Computed values

Cd3SbClI2 [Pm] / DFT (PBEsol) (remark: doubtful) / mean high-frequency relative permittivity 5.985 / static refractive index n(0) averaged over directions 2.446
BaSrZr2O6 (barium strontium zirconium oxide) [Imm2] / r2SCAN meta-GGA / mean high-frequency relative permittivity 4.368 / static refractive index n(0) averaged over directions 2.090
Al2Se3 (aluminum selenide) [I4_1md] / DFT (PBEsol) / mean high-frequency relative permittivity 5.298 / static refractive index n(0) averaged over directions 2.302 / linear birefringence (e-ray index minus o-ray index) -0.066
Zr2Pd2AlSb (zirconium palladium aluminum antimonide) [I-42d] / DFT (PBEsol) (remark: doubtful) / mean high-frequency relative permittivity 21.28 / static refractive index n(0) averaged over directions 4.613
Sr2PtO4 (strontium platinum oxide) [Imma] / DFT (PBEsol) (remark: doubtful) / mean high-frequency relative permittivity 5.026 / Tr(κL)/3 at 300 K 6.240 W m-1 K-1 / average κL at 300 K (isotopically pure) 6.260 W m-1 K-1 / static refractive index n(0) averaged over directions 2.242
TiGeO4 [F-43m] / r2SCAN meta-GGA / mean high-frequency relative permittivity 2.517 / static refractive index n(0) averaged over directions 1.586 / linear birefringence (e-ray index minus o-ray index) 0.000
Be2CdHgTe4 (beryllium cadmium mercury telluride) [I-4] / DFT (PBEsol) (remark: doubtful) / mean high-frequency relative permittivity 9.519 / static refractive index n(0) averaged over directions 3.085
MgV2S6 (magnesium vanadium sulfide) [C2/m], biaxially strained by -3% in the (001) plane / DFT (PBEsol) (remark: doubtful) / mean high-frequency relative permittivity 11.74 / static refractive index n(0) averaged over directions 3.426
MgP2 (magnesium phosphide) [Pna2_1] / DFT-LDA / mean high-frequency relative permittivity 7.880 / static refractive index n(0) averaged over directions 2.807
Sr2OI2 [Ibam] / DFT (PBEsol) / mean high-frequency relative permittivity 4.115 / static refractive index n(0) averaged over directions 2.029
Zn2SnSe4 (zinc tin selenide) [I-4], at a pressure of 1.5 GPa / r2SCAN+D3(BJ)-ATM / mean high-frequency relative permittivity 7.276 / static refractive index n(0) averaged over directions 2.697
ordered Cs0.25Rb0.75Te [Pm] / r2SCAN meta-GGA / mean high-frequency relative permittivity 5.070 / static refractive index n(0) averaged over directions 2.252
Au2RbCsCl2F4 [Cm] / DFT (PBEsol) / mean high-frequency relative permittivity 2.671 / static refractive index n(0) averaged over directions 1.634
MgCd2Zn3Se6 (magnesium cadmium zinc selenide) [Pmm2] / DFT (PBEsol) (remark: doubtful) / mean high-frequency relative permittivity 7.069 / Tr(κL)/3 at 300 K 5.300 W m-1 K-1 / average κL at 300 K (isotopically pure) 5.435 W m-1 K-1 / static refractive index n(0) averaged over directions 2.659
RbKAgP (rubidium potassium silver phosphide) [P2_1/m] / DFT (PBEsol) (remark: doubtful) / mean high-frequency relative permittivity 6.661 / static refractive index n(0) averaged over directions 2.581
ZnBeCd2S2Se2 [Pm] / r2SCAN meta-GGA / mean high-frequency relative permittivity 5.731 / static refractive index n(0) averaged over directions 2.394
LiVF6 (lithium vanadium fluoride) [C2/m], ε_[001] = -1.2%, uniaxial / DFT (PBEsol) / mean high-frequency relative permittivity 2.440 / static refractive index n(0) averaged over directions 1.562
BeZn2Te3 (beryllium zinc telluride) [Cc] / DFT (PBEsol) / mean high-frequency relative permittivity 8.516 / static refractive index n(0) averaged over directions 2.918
KIBr2 [P6_3/mmc] / DFT (PBEsol) / mean high-frequency relative permittivity 3.032 / static refractive index n(0) averaged over directions 1.741 / linear birefringence (e-ray index minus o-ray index) 0.679
ordered AlSb0.4As0.6 [Cm] / DFT (PBEsol) (remark: doubtful) / mean high-frequency relative permittivity 10.71 / static refractive index n(0) averaged over directions 3.273
GaAl2As3 [Pmn21] / DFT (PBEsol) (remark: doubtful) / mean high-frequency relative permittivity 10.70 / Tr(κL)/3 at 300 K 33.39 W m-1 K-1 / average κL at 300 K (isotopically pure) 33.64 W m-1 K-1 / static refractive index n(0) averaged over directions 3.271
Ca2SnTe3 (calcium tin telluride) [P-3m1] / DFT (PBEsol) (remark: doubtful) / mean high-frequency relative permittivity 10.49 / static refractive index n(0) averaged over directions 3.238
B3 BeSe, biaxially strained by +1% in the (001) plane / DFT-LDA / mean high-frequency relative permittivity 6.103 / static refractive index n(0) averaged over directions 2.470 / linear birefringence (e-ray index minus o-ray index) -0.016; vs experimental value: unstrained BeSe (F-43m): electronic permittivity 6.1
Ca2Al3InO8 (calcium aluminum indium oxide) [Pm] / DFT (PBEsol) / mean high-frequency relative permittivity 3.558 / static refractive index n(0) averaged over directions 1.886
Na2AlI3 (sodium aluminum iodide) [Immm] / r2SCAN meta-GGA / mean high-frequency relative permittivity 4.916 / static refractive index n(0) averaged over directions 2.217
Cd2MgBeTe2Se2 [Cmm2] / DFT (PBEsol) (remark: doubtful) / mean high-frequency relative permittivity 7.274 / static refractive index n(0) averaged over directions 2.697
Fr3HBr2 [P-3m1] / r2SCAN+D3(BJ)-ATM / mean high-frequency relative permittivity 2.685 / static refractive index n(0) averaged over directions 1.639 / linear birefringence (e-ray index minus o-ray index) 0.008
Li2ThSnSe4 [P2/m], -1% biaxial strain in the (001) plane / DFT (PBEsol) (remark: doubtful) / mean high-frequency relative permittivity 9.444 / static refractive index n(0) averaged over directions 3.073
brownmillerite Sr2In2O5 [Ima2], -0.8% uniaxial strain along [100] / DFT (PBEsol) (remark: doubtful) / mean high-frequency relative permittivity 4.317 / static refractive index n(0) averaged over directions 2.078
RbKZn2Sb2 (rubidium potassium zinc antimonide) [P-3m1] / DFT (PBEsol) (remark: doubtful) / mean high-frequency relative permittivity 15.02 / static refractive index n(0) averaged over directions 3.876
BiBaAsB2O7 [R3] / r2SCAN+D3(BJ)-ATM / mean high-frequency relative permittivity 3.737 / static refractive index n(0) averaged over directions 1.933 / linear birefringence (e-ray index minus o-ray index) -0.172
InGa2Al3As6 (indium gallium aluminum arsenide) [P3m1] / GAM (remark: doubtful) / mean high-frequency relative permittivity 10.80 / static refractive index n(0) averaged over directions 3.286